First-principles data

PBEsol gives InPO4 (Cmmm, orthorhombic) (shear strain of +5.4% between the [010] and [100] directions) (remark: doubtful: two programs disagree under PBEsol) a lowest optical phonon at the zone centre (negative if imaginary) of -51.77 cm⁻¹.
SCC-DFTB (tight binding) gives Ag (Fm-3m, cubic) (biaxially strained by +0.75% in the (110) plane) a density of states within about 0.2 eV of the Fermi level of 0.339 states/eV per atom, a mean Fermi velocity of 11.66 10⁵ m/s, an energy relative to the unstrained cell of 0.685 meV/atom and a mean in-plane stress, positive in tension of 0.817 GPa.
r2SCAN+rVV10 predicts that TlCdFBr2 (P21/m) (-0.5% biaxial strain in the (001) plane) has an energy relative to the unstrained cell of 0.169 meV/atom and a mean in-plane stress, positive in tension of -0.199 GPa.
HSE06 predicts that InTaO4 (Cmmm) (+2% uniaxial strain along [100]) has a calculated smallest direct gap of 3.949 eV.
PBE0 predicts that Rb2K2BeP2 (R-3m, rhombohedral) has a shear modulus (Hill average) of 6.73 GPa, a Young's modulus (Hill average) of 17.92 GPa, an elastic constant C11 of 31.18 GPa, an elastic constant C12 of 11.23 GPa, an elastic constant C13 of 8.21 GPa and an elastic constant C33 of 42.15 GPa.
LAK gives TiRhAs (F-43m, cubic) a volume of 17.3 Å³/atom. As measured, TiRhAs (Pnma) has a volume of 14.88 Å³/atom (diffraction).
HSE06 predicts that Pd5ZnAs (P4/mmm) has a formation energy of -0.59 eV/atom.
mBEEF gives Ag8B3C (Pm-3m, cubic) (remark: doubtful: the cell and its end members may not have kept one structure) an energy of mixing from Ag2B and Ag2C in the Fm-3m structure of -4.117 meV/atom.
HSE06 gives Hf2S (P63/mmc) (-1.2% biaxial strain in the (10-10) plane) a lowest optical phonon at the zone centre (negative if imaginary) of 82.30 cm⁻¹.
r²SCAN gives Pb2HfNbO6 (R3m, rhombohedral) a density of 9.345 g/cm³, a mean distance to the nearest neighbour of 2.139 Å, a lattice constant a of 5.797 Å, a lattice constant c of 14.32 Å and a mean distance from the Hf site to its 6 nearest neighbours of 2.088 Å.
PBEsol gives BaMgSe2 (P63/mmc, hexagonal) an elastic constant C13 of 31.44 GPa, an elastic constant C33 of 97.43 GPa, an elastic constant C44 of 27.36 GPa, a Poisson's ratio (Hill average) of 0.291, a longitudinal speed of sound in a polycrystal of 4.032 km/s and a transverse speed of sound in a polycrystal of 2.190 km/s.
PBEsol gives CaPdF6 (Fm-3m, cubic) (in the unit cell of SrPdF6) a static dielectric constant of 7.9.